Computed values

Calculations on Tm₅Ni₂Sb (I4/mcm) with PBE yield a lattice constant a of 7.511 Å and a lattice constant c of 13.22 Å.
Calculations on rock-salt HfN (Fm-3m) with LDA yield a density of states within about 0.2 eV of the Fermi level of 0.312 states/eV per atom and a mean Fermi velocity of 10.74 10⁵ m/s.
With PBEsol, we obtain for Pd₂CoNiGe₂Si₂ (Pm) a lattice constant a of 5.435 Å, a lattice constant b of 3.403 Å, a lattice constant c of 5.971 Å, a density of 7.998 g/cm³, a mean distance to the nearest neighbour of 2.358 Å and a β of the conventional cell of 90.12 °.
Calculations on HfSiO4 (R-3m) (+1.5% biaxial strain in the (0001) plane, other dimensions held) with PET-MAD-S 1.6 (machine-learned potential) yield an energy relative to the unstrained cell of 7.385 meV/atom and a mean in-plane stress, positive in tension of 3.367 GPa.
With GW (G0W0 from PBE), we obtain for RbPb2PBr2 (P-6m2) (-1% biaxial strain in the (0001) plane) a calculated band gap of 0.74 eV.
With PBE, we obtain for Zr₂TiNiSi₄ (Pm) (uniaxially strained by -3% along [010]) a volume of 15.5 Å³/atom.
With LDA, we obtain for MgCd₂ZnTe₄ (P3m1) an energy of formation of -0.47 eV/atom.
Calculations on Li₂PbTiO₄ (I-4m2) (at a pressure of 6 GPa) with GLLB-SC yield a hole mass (harmonic mean over directions) of 0.792 m_e.
With EAM (force field), we obtain for Fe₂Ni₃ (P-3m1) a lowest optical phonon at the zone centre (negative if imaginary) of 24.87 cm⁻¹.
With PBE, we obtain for LuFeCrO₄ (R3m) a density of states within about 0.2 eV of the Fermi level of 0.595 states/eV per atom, a spin polarisation near the Fermi level of -54.74 % and a largest spin moment on one atom of 3.703 μB.
With r2SCAN+D3(BJ)-ATM, we obtain for Ba3Zr2S7 (I4/mmm) a calculated smallest direct gap of 1.113 eV. Measurements on Ba3Zr2S7 (P42/mnm) find a band gap of 1.28 eV (single crystal, 295 K, photoluminescence peak).
With MACE-MPA-0+D3(BJ) (machine-learned potential), we obtain for Cd3SiO5 (P4/nmm) a volume of 13.2 Å³/atom.